DFT results

hexagonal AlHf$_{4}$N$_{2}$NaSb$_{2}$ (P6$_{3}$/mmc, no. 194) by r²SCAN+rVV10 -> mean atomic volume 17.8 Å^3/atom
tetragonal N$_{7}$Pa$_{5}$Te$_{3}$ (P4/nmm, no. 129) by DFT (r2SCAN) -> mean atomic volume 18.8 Å^3/atom
orthorhombic perovskite calcium iridate by DFT (r2SCAN) -> mean atomic volume 11.5 Å^3/atom; vs lab value: CaIrO3 (Cmcm): volume 11.34 Å³/atom (diffraction)
cubic Ni$_{8}$Sb$_{8}$Zr$_{7}$ (F$\bar{4}$3m, no. 216) by DFT (r2SCAN) -> mean atomic volume 19.5 Å^3/atom
triclinic Li$_{8}$O$_{6}$Ta (P$\bar{1}$, no. 2) by DFT (r2SCAN) -> mean atomic volume 8.6 Å^3/atom
cubic Hf$_{6}$N$_{8}$Ti (Fm$\bar{3}$m, no. 225) by DFT (PBEsol) -> mean atomic volume 11.7 Å^3/atom
B8 magnesium telluride by r²SCAN+rVV10 -> mean atomic volume 26.0 Å^3/atom; vs lab value: MgTe (P63mc): volume 33.00 Å³/atom (diffraction)
cubic COZr$_{2}$ (Fd$\bar{3}$m, no. 227) by DFT (r2SCAN) -> mean atomic volume 12.7 Å^3/atom
NdMo6As2S6 (R-3) by DFT (r2SCAN) -> mean atomic volume 19.0 Å^3/atom
tetragonal Ba$_{2}$Mg$_{2}$O$_{2}$Ru (I4/mmm, no. 139) by r²SCAN+rVV10 -> mean atomic volume 19.1 Å^3/atom
monoclinic GeMo$_{7}$O$_{48}$Si$_{16}$ (P2, no. 3) by r²SCAN+U -> mean atomic volume 11.8 Å^3/atom
monoclinic Ge$_{2}$Ni$_{3}$Si (P2$_{1}$/c, no. 14) by DFT (r2SCAN) -> mean atomic volume 12.8 Å^3/atom
cubic Bi$_{4}$Br$_{9}$Ca$_{12}$Na$_{3}$Se$_{3}$ (Pm$\bar{3}$n, no. 223) by HSEsol -> mean atomic volume 29.8 Å^3/atom
monoclinic O$_{6}$SbSmSr$_{2}$ (P2$_{1}$/c, no. 14) by DFT (r2SCAN) -> mean atomic volume 14.5 Å^3/atom
hexagonal Hf$_{2}$N$_{4}$RbTa (P6$_{3}$mc, no. 186) by DFT (r2SCAN) -> mean atomic volume 13.2 Å^3/atom
monoclinic F$_{4}$GaIn (P2$_{1}$/c, no. 14) by DFT (r2SCAN) -> mean atomic volume 14.5 Å^3/atom